First-principles data

Formula & Space group & Case & Functional & Remark & Result & lab value \\
\hline
Hf$_{3}$Nb$_{3}$SnSi (hafnium niobium tin silicide) & R$\bar{3}$, No. 148 & - & BEEF-vdW & doubtful: it includes the strain energy of another functional's geometry & enthalpy of formation -0.21 eV per atom & - \\
Ag2GeS2Se & Cmc21 & (110) surface, 6.0 Å film & r2SCAN meta-GGA & - & E$_{vac}$ − E$_{VBM}$ 5.99 eV & - \\
double perovskite La$_{2}$ZnRhO$_{6}$ & - & - & GGA-PBEsol & - & total magnetic moment per atom 0.10 μ_B/atom & - \\
intermetallic PdAu & - & (100) slab, ~9 Å slab cut parallel to the {0001} planes of the hexagonal parent structure & HSE06 hybrid DFT & - & calculated band gap E$_{g}$ 0.00 eV & - \\
FeP (iron(III) phosphide) & C2/m, No. 12 & - & HSE06 hybrid DFT & - & density of states N(E) averaged over approximately E$_{F}$ ± 0.4 eV 0.299 states/eV per atom & - \\
intermetallic Ta$_{4}$Cr(100) surface & I4/m, No. 87 & 10.8-Å-thick slab & HSE06 hybrid DFT & - & work function 4.02 eV & - \\
HgCr2O4 & Fd-3m & In substituting for Hg, 1 in 4 & HSE06 hybrid DFT & doubtful: it includes the strain energy of another functional's geometry & ΔE$_{sub}$ -1.22 eV & - \\
intermetallic CaAuZn$_{2}$ & Cmcm, No. 63 & - & PET-MAD-S 1.6 (machine-learned potential) & - & lowest zone-centre optic mode frequency (negative when imaginary) 54.21 1/cm & - \\
intermetallic Mn$_{2}$Fe$_{5}$Co & R3m, No. 160 & - & MEAM (force field) & without LO-TO splitting & maximum zone-center phonon frequency (no LO-TO splitting) 270 1/cm & - \\
intermetallic CrPd$_{2}$Au & P4/mmm, No. 123 & neutral Cr vacancy (VCr), supercell of 32 atoms & r2SCAN meta-GGA & - & density of states N(E) averaged over approximately E$_{F}$ ± 0.4 eV 0.887 states/eV per atom; spin polarization P close to the Fermi level 48.97 %; total spin magnetic moment of the cell 25.43 μB; maximum site-projected spin moment 3.682 μB & - \\
TiPt9Pd2 & P4/mmm & Ag substituting for Pd, 1 in 4 & r2SCAN meta-GGA & - & density of states N(E) averaged over approximately E$_{F}$ ± 0.4 eV 0.980 states/eV per atom & - \\
Ti$_{2}$VSi$_{2}$Ge(010) surface & Cmmm, No. 65 & 8.6-Å-thick slab & r2SCAN+rVV10 & - & density of states N(E) averaged over approximately E$_{F}$ ± 0.2 eV 0.636 states/eV per atom & - \\
InAl$_{3}$AsSb$_{3}$(010) surface & Cm, No. 8 & 8.7-Å-thick slab & DFT-LDA & doubtful: it includes the strain energy of another functional's geometry & surface energy per unit area 0.63 J/m² & - \\
6R-tantalum(IV) selenide & - & Br-for-Se substitution (BrSe) (site 1 of 4), 1/16 substitution & r2SCAN+D3(BJ) & - & density of states N(E) averaged over approximately E$_{F}$ ± 0.4 eV 0.573 states/eV per atom & - \\
Be$_{6}$Mn$_{8}$Si$_{6}$O$_{24}$SeS & P23, No. 195 & - & optB88-vdW+U & not the ground state & calculated band gap E$_{g}$ 3.03 eV & - \\
Mg$_{2}$CdZnS$_{4}$ (magnesium cadmium zinc sulfide) & P3m1, No. 156 & Ga-for-Cd substitution (GaCd) (site 2 of 2), 1/6 substitution & r2SCAN meta-GGA & - & lattice parameter along the a axis 3.988 Å; cell length c 26.14 Å; mean distance between the dopant and its 4 nearest neighbours 2.362 Å; change in average atomic volume -0.120 % & - \\
GaAlS$_{3}$ (gallium aluminum sulfide) & Cmc2$_{1}$, No. 36 & two-dimensional structure, thickness of 2 layers & rVV10 & - & CBM depth below vacuum 4.14 eV & - \\
Ti2PtCuAl2 & P-6m2 & Hf substituting for Ti, 1 in 16 & GGA-PBEsol & doubtful & ΔE$_{sub}$ 0.01 eV & - \\
Ge$_{2}$SnSiO$_{8}$ & Imm2, No. 44 & - & MACE-MPA-0 (machine-learned potential) & - & VRH shear modulus G 121.5 GPa; VRH Young's modulus 305.9 GPa; highest zone-center phonon frequency of the computed cell 832.8 1/cm; ν$_{VRH}$ 0.259; aggregate compressional wave velocity V$_{P}$ 8.008 km/s; polycrystalline shear wave velocity 4.569 km/s & - \\
intermetallic Ta$_{2}$Mo(001) surface & P4/nmm, No. 129 & 9.8-Å-thick slab & DFT-LDA & - & density of states N(E) averaged over approximately E$_{F}$ ± 0.2 eV 1.204 states/eV per atom & - \\
Mg$_{2}$Cd$_{3}$Te$_{5}$ (magnesium cadmium telluride) & R3m, No. 160 & (11$\bar{2}$0) facet, 9.2-Å-thick slab & PET-OMAD-S (machine-learned potential) & - & surface energy per unit area 0.28 J/m² & - \\
HfTiN & P3m1 & - & PET-OMat-S (machine-learned potential) & without LO-TO splitting & maximum zone-center phonon frequency (no LO-TO splitting) 507 1/cm & - \\
intermetallic Mg$_{4}$Pt$_{2}$PdAg & R$\bar{3}$m, No. 166 & - & GGA-PBEsol & - & C33 202.4 GPa; C44 26.38 GPa; ν$_{VRH}$ 0.380; aggregate compressional wave velocity V$_{P}$ 3.999 km/s; polycrystalline shear wave velocity 1.758 km/s; θ$_{D}$ from elastic constants 235.0 K & - \\
ilmenite-type zinc tin trioxide & - & Ta-for-Sn substitution (TaSn), x_Ta = 25% & WC & - & calculated maximum gap around the Fermi energy 1.379 eV; calculated HOMO-LUMO gap 0.000 eV & undoped ZnSnO3 (R-3): optical gap 3.7 eV (at an unstated temperature, by optical absorption) \\
SnPtS3Se & Cm & - & r2SCAN-L & doubtful: it includes the strain energy of another functional's geometry & enthalpy of formation -0.46 eV per atom & - \\
SnGe$_{10}$Si & Cm, No. 8 & - & HSE06 hybrid DFT & - & calculated HOMO-LUMO gap 0.130 eV & - \\
Ta (tantalum metal) & P6$_{3}$/mmc, No. 194 & substitutional Zr dopant (ZrTa) (16-fold site), 1/36 substitution & r2SCAN meta-GGA & - & lattice parameter along the a axis 5.455 Å; cell length c 8.695 Å; mean distance between the dopant and its 16 nearest neighbours 3.229 Å; change in average atomic volume 0.638 % & - \\
YGaN2 & P3m1 & - & rVV10 & - & effective mass of electrons 0.13 m₀ & - \\
WSSe & Pm & - & HSE06+D3(BJ) & - & calculated lowest direct band-gap energy E$_{dir}$ 1.984 eV; directional harmonic mean hole mass ⟨1/m$_{h}$*⟩⁻¹ 0.691 m₀ & WSSe (alloy, P63/mmc): optical gap 1.77 eV (1 layer, micro-photoluminescence peak) \\
TaSn$_{4}$S$_{5}$Se$_{5}$ & Cm, No. 8 & - & r2SCAN+D3(BJ) & - & enthalpy of formation -0.60 eV per atom & - \\
intermetallic Ta$_{3}$Nb$_{3}$Co$_{7}$ & R3m, No. 160 & Sn-for-Ta substitution (SnTa) (16-fold site), 1/12 substitution & HSE06 hybrid DFT & - & density of states N(E) averaged over approximately E$_{F}$ ± 0.4 eV 0.623 states/eV per atom & - \\
intermetallic MgHfZrZn & P4mm, No. 99 & Ta-for-Hf substitution (TaHf), 1/8 substitution & PET-MAD-S 1.6 (machine-learned potential) & - & ΔE$_{sub}$ 0.43 eV & - \\